LaAgOSe (P4/nmm)
functional: r²SCAN+D4
orientationally averaged effective hole mass (harmonic average): 0.529 m_0

trigonal Al$_3$GaP$_3$Sb (P3m1, trigonal), Sn substitutional on Ga, 1 of 4 replaced
functional: r2SCAN
cell parameter a: 4.015 Å
c-axis lattice parameter: 13.14 Å
average bond length at the dopant site (4 nearest neighbors): 2.575 Å
change in cell volume per atom: 1.861 %

triclinic Sc$_6$Ge$_2$PS$_3$ (P$\bar{1}$, triclinic), I substitutional on S (site 2 of 2), 1 of 9 replaced
functional: PBEsol
energy of substitution: 2.6 eV

Ta8Ag3Au (P1)
functional: r2SCAN
average volume per atom: 18 Å^3/atom

Pd2NiAu (P4/mmm), (110) surface, 3.9 Å film
functional: PBEsol+SOC
average DOS within approximately ±0.2 eV of the Fermi level: 1.456 states/eV per atom
maximum local spin moment: 0.954 μ_B
maximum on-site orbital magnetic moment (absolute value): 0.130 μ_B

monoclinic Al$_2$MgGeO$_6$ (C2/c, monoclinic)
functional: MACE-MPA-0 (machine-learned potential)
bulk modulus B$_0$: 99 GPa

(100) tetragonal NiPt$_2$Fe surface (I$\bar{4}$m2, tetragonal), d$_{slab}$ = 5.6 Å
functional: r2SCAN
average DOS within approximately ±0.2 eV of the Fermi level: 0.975 states/eV per atom
maximum local spin moment: 3.459 μ_B

rhombohedral AgCl (silver monochloride) (R3m, rhombohedral), (11$\bar{2}$0) surface plane, d$_{slab}$ = 4.2 Å
functional: PBEsol
ionization potential (IP): 6.1 eV
experiment: AgCl (Fm-3m): ionisation energy = 7.55 eV (UPS)

(001) monoclinic CrLiGe$_2$O$_6$ surface (C2/c, monoclinic), d$_{slab}$ = 10.2 Å
functional: rigid-ion Morse (force field)
E$_{surf}$: 1.8 J/m²

monoclinic SnIn$_2$Co$_2$Sb (Cm, monoclinic)
functional: r2SCAN
cell parameter a: 7.481 Å
lattice parameter b: 4.320 Å
c-axis lattice parameter: 7.601 Å
density: 8.421 g/cm³
mean NN distance: 2.629 Å
mean bond length at the Sb site for 4-fold coordination: 2.639 Å

Ga6N3PAs2 (P31m)
functional: r2SCAN
average DOS within approximately ±0.4 eV of the Fermi level: 0.090 states/eV per atom

tetragonal GaRh$_5$Mg$_2$B$_2$ (P4/mbm, tetragonal), Al substitutional on B, 1 of 8 replaced
functional: PBEsol
average DOS within approximately ±0.4 eV of the Fermi level: 0.296 states/eV per atom

monoclinic BiCd$_2$Ag$_3$O$_6$ (C2/m, monoclinic)
functional: PBEsol
ΔE$_f$: -0.7 eV/atom

TiW2Al5 (P4/mmm), neutral Ti vacancy, 32-atom cell
functional: r²SCAN+SOC
average DOS within approximately ±0.4 eV of the Fermi level: 0.482 states/eV per atom

tetragonal Al$_6$MoTi (P4/mmm, tetragonal), Ge substitutional on Al (next to 8 Al and 4 Ti), 1 of 24 replaced
functional: r2SCAN
average DOS within approximately ±0.4 eV of the Fermi level: 0.323 states/eV per atom

rhombohedral CuPt$_3$Ca$_2$ (R$\bar{3}$m, rhombohedral)
functional: SevenNet-0 (machine-learned potential)
bulk modulus B$_0$: 121 GPa

LuCuO2 (R-3m)
functional: PBEsol
ΔE$_f$: -2.4 eV/atom

rhombohedral SnCd$_2$Pb$_2$Se$_5$ (R$\bar{3}$m, rhombohedral)
functional: SevenNet-0 (machine-learned potential)
ΔE$_f$: -0.5 eV/atom

Ta2N (P-31m)
functional: optB86b-vdW
average DOS within approximately ±0.4 eV of the Fermi level: 0.376 states/eV per atom

V6RhNi (Pm-3)
functional: HSE06
average DOS within approximately ±0.4 eV of the Fermi level: 0.707 states/eV per atom
polycrystalline shear modulus in the Voigt-Reuss-Hill approximation: 113.1 GPa
polycrystalline Young's modulus (Hill): 292.7 GPa
elastic stiffness constant C$_{11}$: 442.4 GPa
elastic stiffness constant C$_{12}$: 133.6 GPa
elastic stiffness constant C$_{44}$: 91.66 GPa

tetragonal Ru$_4$VSc$_3$ (P4/mmm, tetragonal), La substitutional on Sc (14-fold site), 1 of 12 replaced
functional: PET-OMAD-S (machine-learned potential)
energy of substitution: 2.0 eV

α-phosphorus(V) nitride (C2/c, monoclinic), Sn substitutional on P (site 1 of 2), 1 of 12 replaced
functional: PBEsol
remark: doubtful: the moment doesn't fit the electron count, so bands are partly filled on this k-mesh
net spin magnetic moment per cell: 0.728 μ_B
maximum local spin moment: 0.094 μ_B

rhombohedral AlCrF$_6$ (R$\bar{3}$, rhombohedral), neutral vacant Al site, simulation box of 32 atoms
functional: r²SCAN+rVV10
net spin magnetic moment per cell: 9 μ_B
maximum local spin moment: 2.543 μ_B

Ca5Mg4Y (P4/mmm), (110) surface, 5.5 Å film
functional: HSE06
remark: doubtful
average DOS within approximately ±0.2 eV of the Fermi level: 0.771 states/eV per atom

SnGe (P63/mmc), (0001) surface, 14.1 Å film, hydrogen-capped
functional: r2SCAN
E$_{vac}$ − E$_{CBM}$: 4.4 eV

monoclinic Hf$_3$ScTe$_8$ (C2/m, monoclinic)
functional: r²SCAN-L
average DOS within approximately ±0.4 eV of the Fermi level: 0.290 states/eV per atom

rhombohedral Ag$_3$K$_2$RbSb$_2$ (R$\bar{3}$m, rhombohedral), Au substitutional on Ag, 1 of 12 replaced
functional: M06-2X
calculated largest spacing between adjacent energy levels near the Fermi level: 3.528 eV
calculated energy gap between occupied and unoccupied states: 3.528 eV

orthorhombic CoLa$_3$ (Pnma, orthorhombic)
functional: SOGGA
calculated band gap: 0.0 eV
experiment: band gap = 0 eV (a metal, no gap)

tetragonal Al$_2$CuAu$_7$ (I4/mmm, tetragonal)
functional: SG4
calculated band gap: 0.0 eV

orthorhombic VMoW$_2$Se$_8$ (Pmm2, orthorhombic), neutral vacant W site (site 1 of 2), 24-site supercell, all Δμ = 0 relative to the elemental phases
functional: r²SCAN+rVV10
formation energy E$_f$: 5.0 eV

rhombohedral SnZnIrSr (R3m, rhombohedral), Pb substitutional on Sn, 1 of 8 replaced
functional: MS1
remark: doubtful: it includes the strain energy of another functional's geometry
energy of substitution: 0.7 eV

(110) tetragonal Sc$_3$Se surface (I$\bar{4}$, tetragonal), d$_{slab}$ = 7.8 Å
functional: PBEsol
remark: doubtful: the result may have an error that comes from the set-up or the analysis
E$_{vac}$ − E$_F$: 3.0 eV